| Formula | Symmetry | System | measured | Method | Remark | Result |
|---|---|---|---|---|---|---|
| CeTe | No. 221 | - | CeTe (Fm-3m): ordered moment 0.3 μB (for Ce, at a low temperature) | LDA | - | electronic DOS in a window of about ±0.2 eV centered on the Fermi energy 4.115 states/eV per atom; average band velocity magnitude at E<sub>F</sub> 1.013 10⁵ m/s; spin polarisation of the electronic states near the Fermi level 75.14 %; largest local magnetic moment (spin contribution) 0.964 Bohr magnetons |
| SnCdS<sub>2</sub> | No. 123 | (110) slab, 5.6 Å film | - | PBE+D3(BJ) | - | electronic DOS in a window of about ±0.2 eV centered on the Fermi energy 0.097 states/eV per atom |
| Pt<sub>2</sub>FeMo | No. 123 | - | - | PBE | - | electronic DOS in a window of about ±0.2 eV centered on the Fermi energy 0.609 states/eV per atom; average band velocity magnitude at E<sub>F</sub> 4.542 10⁵ m/s; spin polarisation of the electronic states near the Fermi level -29.88 %; largest local magnetic moment (spin contribution) 2.957 Bohr magnetons |
| L12 InLa<sub>3</sub> | - | (111) slab, 11.7 Å film | - | PBEsol | doubtful | electronic DOS in a window of about ±0.2 eV centered on the Fermi energy 1.290 states/eV per atom |
| CdI2-type PtSe<sub>2</sub> | - | nanosheet, 3 layers | - | PBE | doubtful | electronic DOS in a window of about ±0.2 eV centered on the Fermi energy 0.147 states/eV per atom |
| AlB2-type YSi<sub>2</sub> | - | (11-20) slab, 10.2 Å film | - | PBE | - | electronic DOS in a window of about ±0.2 eV centered on the Fermi energy 0.377 states/eV per atom |
| Pb | - | (0001)-cut slab, about 12 Å thick, with Sn for the outermost Pb | - | PBEsol | - | electronic DOS in a window of about ±0.2 eV centered on the Fermi energy 0.544 states/eV per atom |
| NiPt<sub>2</sub>CoSi<sub>2</sub> | No. 160 | (11-20) slab, 5.8 Å film | - | LDA | - | electronic DOS in a window of about ±0.2 eV centered on the Fermi energy 0.832 states/eV per atom |
| Al<sub>4</sub>ZnNi | No. 97 | (100) slab, 12.1 Å film | - | PBEsol | - | electronic DOS in a window of about ±0.2 eV centered on the Fermi energy 0.445 states/eV per atom |
| Al<sub>5</sub>Cu<sub>3</sub>Ru<sub>2</sub> | No. 12 | (110) slab, 11.9 Å film | - | PBEsol | - | electronic DOS in a window of about ±0.2 eV centered on the Fermi energy 0.393 states/eV per atom |
| CuIr<sub>2</sub> | No. 140 | (101) slab, 7.1 Å film | - | PBE | - | electronic DOS in a window of about ±0.2 eV centered on the Fermi energy 1.092 states/eV per atom |
| fluorite-type PtAl2 | Fm-3m | (110) surface, 6.3 Å film | - | PBEsol | doubtful: the k-mesh, or the interpolation on it, may be too coarse | electronic DOS in a window of about ±0.2 eV centered on the Fermi energy 0.532 states/eV per atom |
| SnAgTeSe | No. 160 | (11-20) slab, 6.3 Å film | - | WC | - | electronic DOS in a window of about ±0.2 eV centered on the Fermi energy 0.334 states/eV per atom |
| WAs2 | C2/m | (110) surface, 6.2 Å film | - | PBE | - | electronic DOS in a window of about ±0.2 eV centered on the Fermi energy 0.655 states/eV per atom |
| rutile VO<sub>2</sub> | No. 136 | (100) slab, 11.5 Å film | - | PBE | - | electronic DOS in a window of about ±0.2 eV centered on the Fermi energy 0.461 states/eV per atom; spin polarisation of the electronic states near the Fermi level 96.43 %; largest local magnetic moment (spin contribution) 0.949 Bohr magnetons |
| Al<sub>2</sub>CuMg | No. 63 | - | - | WC | - | electronic DOS in a window of about ±0.2 eV centered on the Fermi energy 0.276 states/eV per atom |
| bcc Fe | - | (111) slab, 5.6 Å film | - | LDA | - | electronic DOS in a window of about ±0.2 eV centered on the Fermi energy 1.622 states/eV per atom; spin polarisation of the electronic states near the Fermi level 16.05 %; largest local magnetic moment (spin contribution) 2.585 Bohr magnetons |
| ZrTe<sub>2</sub> | No. 164 | nanosheet, 1 layer | - | optB88-vdW | - | electronic DOS in a window of about ±0.2 eV centered on the Fermi energy 0.332 states/eV per atom |
| FeNi | No. 187 | (11-20) slab, 4.9 Å film | - | r²SCAN+rVV10 | - | electronic DOS in a window of about ±0.2 eV centered on the Fermi energy 0.627 states/eV per atom; spin polarisation of the electronic states near the Fermi level -55.18 %; largest local magnetic moment (spin contribution) 3.139 Bohr magnetons |
| face-centered cubic Pd | - | (111) slab, 13.4 Å film | - | LDA (VWN) | - | electronic DOS in a window of about ±0.2 eV centered on the Fermi energy 2.185 states/eV per atom |
| hcp Gd | - | (0001) slab, 8.7 Å film | - | revPBE | doubtful | electronic DOS in a window of about ±0.2 eV centered on the Fermi energy 1.344 states/eV per atom; spin polarisation of the electronic states near the Fermi level 52.50 % |
| NiAs-type SnCu | P63/mmc | (10-10) surface, 3.6 Å film | - | r2SCAN | doubtful | electronic DOS in a window of about ±0.2 eV centered on the Fermi energy 0.483 states/eV per atom |
| LaB<sub>6</sub> | No. 221 | (110) slab, 11.7 Å film | - | PBEsol | - | electronic DOS in a window of about ±0.2 eV centered on the Fermi energy 0.209 states/eV per atom |
| Ti<sub>2</sub>ZrC<sub>3</sub> | No. 164 | (10-10) slab, 11.0 Å film | - | PBE | - | electronic DOS in a window of about ±0.2 eV centered on the Fermi energy 0.506 states/eV per atom |